## Au3K3Sb2 in R-3m, under uniaxial strain of +1.5% in the [0001] direction
GLLB-SC results
calculated lowest direct bandgap: 2.416 eV

## vacancy-ordered double perovskite PtRb2Cl6 in Fm-3m
DFT (PBE) results
calculated lowest direct bandgap: 1.819 eV

## Zr3SnGe4 in P-43m
MACE-MPA-0 (machine-learned potential) results
longitudinal wave velocity of the polycrystalline aggregate: 3.498 km s⁻¹
aggregate shear-wave velocity V_S: 0.891 km s⁻¹
Θ_D (elastic): 98.05 K

## GaScO3 in Cm
DFT (PBE) results
theoretical density: 4.635 g/cm3
average nearest-neighbor distance: 1.965 Å
a: 12.01 Å
unit cell dimension b: 3.133 Å
c: 6.466 Å
∠(a, c) of the conventional cell: 106.6 deg

## Pb4S2SeTe in R3m, (0001) plane strained biaxially by -1%
DFT (PBE) results
strain along the (0001) plane normal: 1.014 %

## CuNi in Pm-3m, at a pressure of 12 GPa
DFT (PBE) results
net spin moment: 0.09 μB per atom

## AlB2-type ScB2, at a pressure of 3 GPa
DFT-LDA results
density of states within about 0.2 eV of the Fermi energy: 0.299 states/eV per atom
average Fermi velocity: 6.108 10⁵ m/s

## Al2CuNi2Ir in P-4m2, using the IrPt2CuAl2 cell parameters
DFT (PBEsol) results
average nearest-neighbor distance: 2.538 Å
average of the 10 shortest interatomic distances from the Ni site: 2.774 Å

## Si2GeN4 in P21/m, -1% uniaxial strain along [010]
DFT (PBE) results
remark: doubtful
conduction-band effective mass: 0.46 mₑ

## hexagonal close-packed Ag
revPBE+D3(BJ) results
cell volume per atom: 16.4 Å3/atom
observed: volume = 17.81 Å³/atom (diffraction)

## zinc blende GaN, at a pressure of 8 GPa
DFT (PBE) results
calculated lowest direct bandgap: 2.060 eV
observed: GaN (cubic, F-43m) at ambient pressure: band gap = 3.3 eV

## Ni2SiGe in Pmc21
MACE-MPA-0 (machine-learned potential) results
cell volume per atom: 12.9 Å3/atom

## CsKAgScCl6 in P4/nmm
DFT (PBE) results
direction-averaged hole mass m_h (harmonic mean): 0.845 mₑ

## AlScYN3 in P3m1
DFT (PBEsol) results
cell volume per atom: 11.2 Å3/atom

## ZnMgSiO4 in Imma, (001) plane strained biaxially by -0.8%
DFT (PBEsol) results
a: 5.584 Å
unit cell dimension b: 5.713 Å
c: 8.593 Å
theoretical density: 4.404 g/cm3
average nearest-neighbor distance: 1.852 Å
minimum first-shell distance around Zn: 2.024 Å

## Au in Fm-3m
DFT (PBE) results
density of states within about 0.2 eV of the Fermi energy: 0.292 states/eV per atom
average Fermi velocity: 13.30 10⁵ m/s
Hill-averaged shear modulus G_H: 19.88 GPa
modulus of elasticity (Hill average): 56.94 GPa
stiffness matrix element C11: 155.3 GPa
stiffness matrix element C12: 132.3 GPa
observed: shear modulus = 27.6 GPa, Young's modulus = 77 GPa (298 K, commercially pure), C11 = 192.44 GPa (single crystal, 296.5 K), C12 = 163.1 GPa (fcc, 300 K)